DFT results

Cu2Al3 (space group P-3m1, #164), point defect Ir(Al) (11-fold site), 1 in 18 | r²SCAN (remark: doubtful) | substitution energy: -1.37 eV
SnO (space group Pca2_1, #29), two-dimensional (2D) nanosheet, 1 layer | rev-vdW-DF2 | mean electron mass: 0.76 m_e
BaNCOI (001) surface (space group Pnma, #62), 11.8 Å film | r²SCAN | ionization energy: 5.94 eV
Sr2OTe (space group Cmcm), (110) surface, 12.2 Å film | r²SCAN | electron affinity: 2.31 eV
Cu9Al2Ge (space group P4/mmm, #123), neutral point defect O(i), 48-atom cell | LDA | density of states within about 0.4 eV of the Fermi level: 0.288 states/eV per atom
TlBO3 (space group R-3c, #167) | PBEsol | energy of formation: -1.59 eV/atom
CuBS2 (space group I-42d), As substituting for Cu, 10% As | HSE06 | theoretical widest gap near the Fermi level: 1.640 eV | theoretical gap between filled and empty levels: 1.640 eV; vs expt.: CuBS2 (I-42d): optical gap 3.61 eV (at an unstated temperature, by diffuse reflectance, on a powder)
YRhAuAg (space group Pmmm, #47), neutral point defect Ag(Rh), 32-atom cell | r²SCAN | mean outward shift of the defect site's first shell of neighbours: 0.035 Å | largest shift of a host atom: 0.118 Å
Co3Zn2Ge2 (space group R-3m, #166), point defect Pd(Co) (11-fold site), 1 in 12 | r²SCAN | density of states within about 0.4 eV of the Fermi level: 0.596 states/eV per atom
TiSnS3Se (110) surface (space group Imm2, #44), 10.1 Å film | r²SCAN | electron affinity: 5.14 eV
Ti2Ru3Ga (space group P4/mmm, #123) | PBEsol | bulk modulus: 233 GPa
LaPtNi4 (space group Cmmm) | r²SCAN | density of states within about 0.4 eV of the Fermi level: 0.842 states/eV per atom | spin polarisation near the Fermi level: -51.64 % | shear modulus (Hill average): 68.77 GPa | Young's modulus (Hill average): 180.1 GPa | largest spin moment on one atom: 0.541 μB | Poisson's ratio (Hill average): 0.309
BaYAgTe3 (space group Cmcm, #63) | LDA (remark: doubtful: it includes the strain energy of another functional's geometry) | energy of formation: -1.25 eV/atom
In5Al2Sb7 (space group P1, #1), neutral point defect V(In) (site 3 of 5), 42-atom cell | LDA (remark: doubtful: the moment doesn't fit the electron count, so bands are partly filled on this k-mesh) | net spin moment of the cell: 0.663 μB | largest spin moment on one atom: 0.203 μB
Rb2PtTe2 (100) surface (space group Immm, #71), 4.0 Å film | HISS+SOC | electron affinity: 3.40 eV
Ta11Ru (001) surface (space group Immm, #71), 6.9 Å film | r²SCAN | mean distance to the nearest neighbour: 2.766 Å | distance between the film's outermost nuclei: 4.580 Å | shortest distance between two atoms: 2.732 Å
Pt3Sn (0001) surface (space group P6_3/mmc, #194), 9.2 Å film | HSE12s (remark: doubtful: it includes the strain energy of another functional's geometry) | surface energy: 1.27 J/m2
LuCoH3 (100) surface (space group Cmcm, #63), 5.3 Å film | HSE06 | theoretical band gap: 0.00 eV
Ag5Al4 (space group I4/mmm) | SG4 | density of states within about 0.4 eV of the Fermi level: 0.344 states/eV per atom
Sc6Ru5Fe (space group Immm, #71) | PBEsol | lattice constant a: 4.472 Å | lattice constant b: 6.335 Å | lattice constant c: 13.42 Å
In6N2P3As (space group P3m1), C substituting for N (site 2 of 2), 1 in 8 | PBEsol (remark: doubtful: the moment doesn't fit the electron count, so bands are partly filled on this k-mesh) | net spin moment of the cell: 0.509 μB | largest spin moment on one atom: 0.065 μB
SrPtZn (space group P-62m), (10-10) surface, 6.3 Å film | HSE06 | work function: 2.51 eV
Cu2ZnGeS3Te (space group Cm), neutral Zn vacancy, 32-atom cell | r²SCAN | mean outward shift of the defect site's first shell of neighbours: -0.075 Å | largest shift of a host atom: 0.342 Å
HfTiS2Se2, point defect Ta(Hf) in a sheet, 1 in 6 | r²SCAN | theoretical widest gap near the Fermi level: 0.384 eV | theoretical gap between filled and empty levels: 0.000 eV